WC-type NbN (P-6m2, No. 187) by DFT-PBE (remark: without LO-TO splitting) -> ω_max(Γ) 516 cm^-1
SnPbSSe (Pmm2, No. 25), -2.25% (001) biaxial strain by DFT (LDA) (remark: without LO-TO splitting) -> ω_max(Γ) 155 cm^-1
InAl3 (I4/mmm, No. 139), -2% (001) biaxial strain by PET-OMat-S (machine-learned potential) (remark: without LO-TO splitting) -> ω_max(Γ) 231 cm^-1
TeSe (P3221), -0.8% biaxial strain in the (0001) plane by PET-OMat-S+D3(BJ) (machine-learned potential) (remark: without LO-TO splitting) -> ω_max(Γ) 181 cm^-1
Al3NiAg (R3m, No. 160) by MACE-MPA-0 (machine-learned potential) (remark: without LO-TO splitting) -> ω_max(Γ) 296 cm^-1
TaNb3O8 (Cmmm, No. 65) by SevenNet-0 (machine-learned potential) (remark: without LO-TO splitting) -> ω_max(Γ) 601 cm^-1
AgTe (F-43m, No. 216) by PBE+D3(BJ) (remark: without LO-TO splitting) -> ω_max(Γ) 152 cm^-1
K4ZnP2 (R-3m) by DFT-PBEsol (remark: without LO-TO splitting) -> ω_max(Γ) 414 cm^-1 [observed: highest zone-centre phonon = 415 cm⁻¹ (powder, far-infrared absorption)]
ZrBaO3 (I4/mcm, No. 140), -0.5% strain applied along the [001] axis by rigid-ion Morse (force field) (remark: doubtful: the result may have an error that comes from the set-up or the analysis; without LO-TO splitting) -> ω_max(Γ) 841 cm^-1 [observed: unstrained ZrBaO3 (cubic perovskite, Pm-3m): highest zone-centre phonon = 516 cm⁻¹ (single crystal, infrared reflectivity with Kramers-Kronig analysis)]
Ti2ZrPb3O9 (P4/mmm, No. 123) by DFT-PBE (remark: without LO-TO splitting) -> ω_max(Γ) 704 cm^-1
Te-I by r²SCAN+D3(BJ) (remark: without LO-TO splitting) -> ω_max(Γ) 138 cm^-1 [observed: highest zone-centre phonon = 141.1 cm⁻¹ (hexagonal (trigonal) tellurium, Raman)]
PdSr2O3 (Immm, No. 71) by PET-OMat-S+D3(BJ) (machine-learned potential) (remark: without LO-TO splitting) -> ω_max(Γ) 624 cm^-1